First-principles data

| crystal | symmetry | system | observed | functional | remark | result |
|---|---|---|---|---|---|---|
| CsRbMnCl$_{4}$Br$_{2}$ | I-4m2, tetragonal | in the unit cell of CsKMnCl$_{4}$Br$_{2}$ | - | hybrid DFT (HSE06) | - | calculated E$_{g}$ 1.5 eV |
| Mg₄Zn₄TeSSe₆ | Cm | - | - | DFT-PBEsol | - | formation energy per atom -0.9 eV per atom |
| WC-type VC | - | - | - | MACE-MPA-0 (machine-learned potential) | - | K$_{0}$ 305 GPa |
| SrMnSn | P4/nmm, tetragonal | 1 GPa | SrMnSn (P4/nmm) at ambient pressure: volume = 28.01 Å³/atom (diffraction) | GAM | - | volume per atom 29 Å³ per atom |
| Hf$_{3}$SSe$_{3}$Te$_{2}$ | Cm, monoclinic | ε$_{biax}$ = +1.6% in the (100) plane | - | HSE12s | - | calculated E$_{g}$ 0.6 eV |
| KBaAs | F-43m, cubic | - | - | SOGGA | doubtful | mean high-frequency relative permittivity 6.405; static refractive index n(0) averaged over directions 2.531 |
| Zr$_{2}$TiCN$_{2}$ | P3m1, trigonal | shear strain of +1.2% between the [0001] and [1-100] directions | - | DFT (r2SCAN) | - | mean nearest-neighbor separation 2.230 angstrom; d$_{min}$(C–first shell) 2.182 angstrom; longest C bond length in the first coordination shell 2.287 angstrom |
| C$_{26}$H$_{26}$S$_{2}$ | P-1, triclinic | 1 GPa | - | r2SCAN+D3(BJ) | - | longest C bond length in the first coordination shell 1.497 angstrom; volume strain ε$_{V}$ -7.152 % |
| ordered BaI$_{1.5}$Br$_{0.5}$ | P-3m1, trigonal | - | - | SevenNet-0 (machine-learned potential) | - | volume per atom 40 Å³ per atom |
| Fe$_{2}$In$_{3}$ | P-3m1, trigonal | ε$_{biax}$ = -1% in the (0001) plane | - | hybrid DFT (HSE06) | - | electronic density of states near the Fermi level (within about 0.2 eV) 0.250 states/eV per atom; spin polarisation near the Fermi level -10.67 %; highest spin moment of any atom 2.889 Bohr magnetons; E$_{strain}$ 2.201 meV/atom; avg. in-plane stress (+ = tension) -1.778 GPa |
| Ga$_{6}$BAs$_{7}$ | R3m, rhombohedral | in the unit cell of Al$_{6}$BAs$_{7}$ | - | hybrid DFT (HSE06) | - | calculated E$_{g}$ 0.6 eV |
| C$_{17}$H$_{15}$NO$_{4}$ | P1, triclinic | 3 GPa | - | DFT (LDA) | - | calculated lowest direct band-gap energy E$_{dir}$ 2.223 eV |
| SrCaPb2Te4 | Imma | Imma order with 62% unlike pairs | - | hybrid DFT (HSE06) | - | formation energy per atom -1.2 eV per atom |
| FeCo3 | I4/mmm | - | - | DFT (r2SCAN) | - | volume per atom 11 Å³ per atom |
| IrCo$_{2}$PdGa$_{4}$ | R-3m, rhombohedral | - | - | DFT-PBEsol | - | formation energy per atom -0.4 eV per atom |
| CuCdHgGaS$_{4}$ | I-4, tetragonal | - | - | hybrid DFT (HSE06) | - | calculated E$_{g}$ 1.5 eV |
| C$_{9}$H$_{9}$ClO$_{3}$ | P2$_{1}$, monoclinic | 1.5 GPa | - | HSE06+D3(BJ) | - | calculated E$_{g}$ 4.2 eV |
| PdPt4 | C2/m | at 12 GPa | - | LDA (VWN) | - | calculated E$_{g}$ 0.0 eV |
| MoMnCu$_{6}$ | P-6m2, hexagonal | - | - | DFT (r2SCAN) | not the ground state | net magnetic moment μ 0.5 μ_B/atom |
| 4H-ZnSe | - | P63mc (form 2) before relaxation | - | SevenNet-l3i5 (machine-learned potential) | - | energy relative to the P63mc (form 1) phase 2.80 meV/atom |
| Au6Si | R-3m | - | - | DFT (r2SCAN) | - | volume per atom 17 Å³ per atom |
| BaRuO$_{4}$ | I4$_{1}$/amd, tetragonal | in the unit cell of CaRuO$_{4}$ | - | PBEsol+DMFT | - | calculated E$_{g}$ 0.3 eV |
| C$_{14}$H$_{12}$N$_{2}$O$_{4}$ | P-1, triclinic | 1.5 GPa | - | sX-LDA | doubtful: the cell's symmetry or starting geometry may have kept it from a lower structure | calculated E$_{g}$ 3.2 eV |
| MnFe$_{2}$Pt$_{2}$Pd | P4/mmm, tetragonal | in the unit cell of MnFe$_{2}$Pt$_{2}$Ni | - | DFT (r2SCAN) | - | net magnetic moment μ 1.9 μ_B/atom |
| Cu$_{4}$P$_{3}$S$_{4}$ | P-1, triclinic | ε$_{biax}$ = -1.6% in the (001) plane | - | B1WC | - | calculated E$_{g}$ 2.1 eV |
| AlGa$_{4}$NSb$_{4}$ | R3m, rhombohedral | - | - | DFT-PBEsol | - | volume per atom 25 Å³ per atom |
| BeCu$_{2}$PbTe$_{4}$ | Fmm2, orthorhombic | - | - | SevenNet-0 (machine-learned potential) | - | volume per atom 29 Å³ per atom |
| pyrochlore-type Sc$_{2}$Si$_{2}$O$_{7}$ | - | - | Sc2Si2O7 (C2/m): volume = 11.47 Å³/atom (diffraction) | DFT (r2SCAN) | - | volume per atom 9 Å³ per atom |
| NbCo6Cu5 | Cmmm | - | - | DFT (r2SCAN) | doubtful: it relaxed to a cell whose proportions differ from the given one's by over 8% | electronic density of states near the Fermi level (within about 0.4 eV) 0.674 states/eV per atom; spin polarisation near the Fermi level -40.00 %; G$_{H}$ 52.77 GPa; VRH Young's modulus 143.8 GPa; highest spin moment of any atom 1.818 Bohr magnetons; ν$_{VRH}$ 0.363 |
| ordered Si$_{0.5}$Ge$_{0.5}$ | P-6m2, hexagonal | ε$_{biax}$ = +1.5% in the (10-10) plane | Si0.5Ge0.5 (alloy, amorphous): optical gap = 1.43 eV (film, hydrogenated a-Si,Ge:H, about 50 at.% Ge, magnetron sputtered, Tauc plot) | hybrid DFT (HSE06) | - | calculated E$_{g}$ 0.9 eV |
| Mn$_{2}$Fe$_{3}$Pt$_{2}$Ni | Pmm2, orthorhombic | - | - | DFT (r2SCAN) | not the ground state | net magnetic moment μ 2.3 μ_B/atom |
| Na2BePbP2 | P3m1 | - | - | MN12-SX | - | calculated E$_{g}$ 1.0 eV |